Simulation summary

According to MACE-MPA-0 (machine-learned potential), AlB3N4 (P-43m) (+3.38% shear strain between [110] and [001]) has an energy relative to the unstrained structure of 6.494 meV atom⁻¹ and a shear stress σ_s of 8.717 GPa.

At the PBEsol level, ilmenite magnesium titanium trioxide shows a cell length a of 5.050 angstrom, a c lattice constant of 13.85 angstrom, a mass density of 3.913 g/cm^3 and a nearest-neighbor distance averaged over all atoms of 1.901 angstrom. In the lab, MgTiO3 (R-3) shows a = 5.054, c = 13.898 Å (geikielite, ilmenite type, 299 K, X-ray diffraction) and a density of 3.85 g/cm³.

At the PBEsol level, Ga2BAs2Sb (I-4m2) shows a calculated band gap of 0.0 eV.

According to GW (G0W0 from PBE), scandium gallium nitride (Sc2GaN3) (P-3m1) has a calculated band gap of 1.7 eV.

According to PBEsol, half-Heusler LiAlSi has an average volume per atom of 17 Å^3/atom. Experiment gives it a volume of 17.38 Å³/atom (diffraction).

At the r²SCAN level, TiTaCN (P3m1) shows an average volume per atom of 10 Å^3/atom.

At the PBE level, fcc copper (at 3 GPa) shows an average volume per atom of 12 Å^3/atom. Experimentally, Cu (Fm-3m) at ambient pressure has a volume of 11.81 Å³/atom (diffraction).

According to r2SCAN+rVV10, rhombohedral sodium azide has an average volume per atom of 14 Å^3/atom.